DFT results

Formula & Space group & lab value & Theory & Volume [Å³ per atom] \\
\hline
Ag$_6$Au$_5$Ga & C2/m & - & DFT (r2SCAN) & 17.2 \\
Hf$_3$TiBi$_4$ & Pmmn & - & r²SCAN+rVV10 & 26.0 \\
MgTe & Pmmn & MgTe (P63mc): volume = 32.42 Å³/atom (diffraction) & r²SCAN+rVV10 & 35.1 \\
Cs$_3$LiCe$_2$Te$_6$ & C2/m & - & r²SCAN+rVV10 & 39.7 \\
Cs$_2$KCmCl$_6$ & Fm-3m & - & r²SCAN+rVV10 & 35.1 \\
Y$_2$Cu$_3$In$_5$ & Ibam & - & DFT (r2SCAN) & 21.2 \\
UH₂Te & Pmmn, No. 59 & - & DFT (r2SCAN) & 15.3 \\
Sr$_3$LaCr$_2$O$_8$ & Amm2 & - & r²SCAN+U & 13.1 \\
Rb2MnSnS4 & I-4 & - & r²SCAN+rVV10 & 28.4 \\
HfRh$_6$Si$_4$ & P-6m2 & - & DFT (r2SCAN) & 14.0 \\
La$_2$Pd$_3$ZnSi$_4$ & P-4m2 & - & DFT (r2SCAN) & 18.4 \\
La$_2$Pd$_3$Si$_5$ & Ibam & - & DFT (r2SCAN) & 18.1 \\
Sr$_5$ZnIn$_2$ & Pbam & - & DFT (r2SCAN) & 36.4 \\
C12H10Cl2N2Zn & P-1 & - & r²SCAN+rVV10 & 10.8 \\
SrCd11 & I41/amd & - & DFT (r2SCAN) & 23.1 \\
Sm$_2$Co$_3$Ge$_5$ & Ibam & - & DFT (r2SCAN) & 16.5 \\
PbN₂Br₂ & C2/m, No. 12 & - & r²SCAN+rVV10 & 31.0 \\
Ba$_3$AgBiO$_6$ & R-3c & - & DFT (r2SCAN) & 17.5 \\
MnCuAuZn & F-43m & - & DFT (r2SCAN) & 14.3 \\
Sr2Zn4InSi3 & P-4m2 & - & DFT (r2SCAN) & 20.1 \\
FrInP$_2$S$_7$ & C2 & - & r²SCAN+rVV10 & 26.5 \\
UPtAl & P-62m & - & DFT (r2SCAN) & 19.9 \\
ScNiPdGa & F-43m & - & DFT (r2SCAN) & 14.7 \\
barium protactinium plutonium nitride Ba₃Pa₂PuN₆ & C2/m, No. 12 & - & DFT (r2SCAN) & 18.3 \\